At the DFT-PBE level, Mo2Ru (Fm-3m) shows a formation energy of 0.72 eV per atom. At the PBEsol+D3 level, Suzuki phase Li₆MgF₈ (+2% biaxial strain in the (110) plane, other dimensions held) shows a calculated smallest direct gap of 8.055 eV. At the DFT-r2SCAN level, AlPO₄ (I-4) (-2% biaxial strain in the (001) plane) shows a lowest optical phonon at the zone centre (negative if imaginary) of 138.8 cm⁻¹, a mean electronic relative permittivity of 2.127, a long-wavelength refractive index (mean over directions) of 1.458 and a birefringence (extraordinary less ordinary index) of 0.008. Experimentally, unstrained AlPO4 (P3221) has an electronic permittivity of 2.32 (in the basal plane, optical value quoted from Weber's handbook). Experimentally, unstrained AlPO4 (berlinite, hexagonal, P3121) has a refractive index of 1.529 (at 589 nm). At the PET-OMat-S (machine-learned potential) level, ordered Mg₀.₂Cd₀.₂Hg₀.₆S (Imm2) shows a formation energy of -0.48 eV per atom. At the Stillinger-Weber (force field) level, CdHg₃Zn₂Se₆ (P3m1) shows a shear modulus (Hill average) of 22.82 GPa, a Young's modulus (Hill average) of 60.38 GPa, an elastic constant C11 of 96.35 GPa, an elastic constant C12 of 43.79 GPa, an elastic constant C13 of 36.66 GPa and an elastic constant C33 of 86.08 GPa. According to DFT-PBE, a nanosheet of VPtS₂Se₂ (on the lattice of VSnS2Se2) has a mean distance to the nearest neighbour of 2.455 Å, a height between the outermost atoms of 2.920 Å and a mean distance from the Pt site to its 6 nearest neighbours of 2.500 Å. According to GFN1-xTB (tight binding), TiC (P6₃/mmc) has a volume of 11.6 Å³ per atom. When TiC (Fm-3m) is measured, the volume is 10.13 Å³/atom (diffraction). At the GFN1-xTB (tight binding) level, SC16 CuBr (at 2 GPa) shows a lowest optical phonon at the zone centre (negative if imaginary) of 26.48 cm⁻¹. At the DFT-PBEsol level, rock salt NbC (Fm-3m) (on the lattice of NbN) shows an elastic constant C44 of 180.6 GPa, a Poisson's ratio (Hill average) of 0.245, a longitudinal speed of sound in a polycrystal of 9.249 km/s, a transverse speed of sound in a polycrystal of 5.374 km/s and an elastic Debye temperature of 810.9 K. In experiments on unstrained NbC (NaCl type, Fm-3m), the Debye temperature is 637 K (298 K, diffraction, X-ray Debye-Waller factors). In experiments on unstrained NbC (cubic, Fm-3m), the Poisson's ratio is 0.22 (293 K). In experiments on unstrained NbC (rock salt, Fm-3m), the C44 is 150 GPa (single crystal). At the DFT-PBE level, RbGaCuAs₂ (P-4m2) (at 2 GPa) shows a volume of 26.1 Å³ per atom. At the DFT-r2SCAN level, PtPdNi₂Si₄ (Pm) (-2.4% biaxial strain in the (010) plane) shows a density of states within about 0.2 eV of the Fermi level of 0.303 states/eV per atom. According to PW91, Ru₂FeNi (C2/m) has a magnetic moment of 0.57 μB per atom. According to DFT-r2SCAN, Ag3Ga4 (I4/mmm) has a density of states within about 0.2 eV of the Fermi level of 0.270 states/eV per atom. According to rSCAN, SiC (Cm) (+1.6% uniaxial strain along [010]) has a density of states within about 0.2 eV of the Fermi level of 0.191 states/eV per atom. According to DFT-PBEsol, NiCu₄ (R-3m) (+1.2% uniaxial strain along [0001]) has a lattice constant a of 2.487 Å, a lattice constant c of 31.09 Å, a density of 9.358 g/cm³, a mean distance to the nearest neighbour of 2.487 Å, a shortest distance from Ni to its first shell of neighbours of 2.487 Å and a longest distance from Ni to its first shell of neighbours of 2.494 Å. At the DFT-PBEsol level, L12 Fe₃Pd shows a density of states within about 0.2 eV of the Fermi level of 1.102 states/eV per atom, a mean Fermi velocity of 3.157 10⁵ m/s, a spin polarisation near the Fermi level of -67.42 % and a largest spin moment on one atom of 2.662 μB. According to DFT-r2SCAN, ordered AlP₀.₂₅As₀.₅Sb₀.₂₅ (R3m) (+1% uniaxial strain along [0001], other dimensions held) has a lowest optical phonon at the zone centre (negative if imaginary) of 54.43 cm⁻¹. At the GLLB-SC level, ordered Hf₀.₅Zr₀.₅NF (P-4m2) (+3% uniaxial strain along [110], other dimensions held) shows a calculated band gap of 5.89 eV. At the DFT-PBEsol level, Au₃Cu₃Sn₅Sb (P3m1) shows a volume of 20.5 Å³ per atom. According to PBE+D3(BJ), TiSSe (P3m1) (on the lattice of ZrSSe) has a mean distance to the nearest neighbour of 2.515 Å and a mean distance from the Ti site to its 6 nearest neighbours of 2.544 Å. At the DFT-PBE level, LaFe₂P₂ (I4/mmm) (at 2.5 GPa) shows a density of states within about 0.2 eV of the Fermi level of 0.687 states/eV per atom. At the DFT-PBEsol level, Fe2CoNi2 (I4mm) shows a density of states within about 0.2 eV of the Fermi level of 0.905 states/eV per atom, a spin polarisation near the Fermi level of -52.44 % and a largest spin moment on one atom of 2.511 μB. At the DFT-r2SCAN level, CaGaGeH (P3m1) shows a calculated smallest direct gap of 1.357 eV. At the PET-MAD-S 1.6 (machine-learned potential) level, Hf2GeSiTe2 (P-4m2) (remark: doubtful: it relaxed to a cell whose proportions differ from the given one's by over 8%) shows an elastic constant C44 of 24.04 GPa, a Poisson's ratio (Hill average) of 0.162, a longitudinal speed of sound in a polycrystal of 3.138 km/s, a transverse speed of sound in a polycrystal of 1.993 km/s and an elastic Debye temperature of 229.3 K.